Calculated properties

Task: estimate the rVV10 result for C₄H₄N₈ (No. 14).
Answer: volume per atom 10.1 Å^3/atom
Experimentally, it has a volume of 10.52 Å³/atom (293 K, diffraction).

Task: estimate the DFT-r2SCAN result for ZnTi₂N (No. 166) (+0.8% uniaxial strain along [1-100]).
Answer: density of states N(E) averaged over approximately EF ± 0.2 eV 0.590 states/eV per atom, mean Fermi speed 3.130 10⁵ m/s, strain energy 0.553 meV per atom and stress along the uniaxial loading direction (positive for tension) 1.867 GPa

Q: What does DFT-PBEsol give for AgCsC₂ (No. 131)?
A: The bulk modulus K is 24 GPa.

Q: What does DFT-PBEsol give for AlAgYLa (No. 99)?
A: The volume per atom is 24.5 Å^3/atom.

Q: What does PBEsol+D3(BJ) give for BiLuBa₂O₆ (No. 12) (remark: doubtful)?
A: The orientationally averaged effective hole mass (harmonic average) is 1.134 m_0.

Task: estimate the DFT-HSE06 result for Sn₂Mn₂U (No. 139) (remark: not the ground state; doubtful: the average over energy may be far from the value at the Fermi level itself, and can even change the other way).
Answer: density of states N(E) averaged over approximately EF ± 0.2 eV 0.320 states/eV per atom

Q: What does DFT-HSE06 give for TiMoZrHfO₈ (No. 16)?
A: The net spin moment is 0.17 Bohr magnetons per atom.

Task: estimate the r²SCAN+rVV10 result for Bi₄SSeTe₄ (No. 160) (-2% uniaxial strain along [11-20]).
Answer: cell length a 4.284 Å, lattice parameter c 61.50 Å, density 7.524 g/cm^3, average nearest-neighbour interatomic distance 3.015 Å, minimum distance from S to its nearest neighbors 3.003 Å and longest S–X distance (X = first-shell neighbor) 3.033 Å

Task: estimate the DFT-r2SCAN result for Au₄Ti (No. 87) (-3% uniaxial strain along [110]).
Answer: volume per atom 16.9 Å^3/atom

Q: What does DFT-r2SCAN give for Pd₈NbTi (No. 83) (at 4 GPa)?
A: The cell length a is 6.219 Å, the lattice parameter c is 3.824 Å, the density is 11.14 g/cm^3, the average nearest-neighbour interatomic distance is 2.729 Å, the minimum distance from Ti to its nearest neighbors is 2.722 Å and the longest Ti–X distance (X = first-shell neighbor) is 2.787 Å.

Q: What does DFT-PBEsol give for W₅Nb₂Ta (No. 69)?
A: The volume per atom is 16.3 Å^3/atom.

Q: What does DFT-PBEsol give for Ga₂MgO₄ (No. 160)?
A: The volume per atom is 10.3 Å^3/atom.

Q: What does SCAN+rVV10 give for Fe2Pt7 (Fmmm)?
A: The calculated energy gap is 0.00 eV.

Task: estimate the PET-OMAD-S (machine-learned potential) result for InAl₃Zn₄Rh₄Ir₄ (No. 111).
Answer: formation energy -0.57 eV atom⁻¹

Q: What does DFT-PBEsol give for Al₅P₂AsSb₂ (No. 160) (R3m order with 14% unlike pairs)?
A: The total energy minus that of the R3m configuration in which 29% of pairs are unlike is -0.431 meV per atom.

Task: estimate the DFT (LDA) result for AgRbSiBr₆ (No. 149).
Answer: effective mass of electrons 0.64 m_0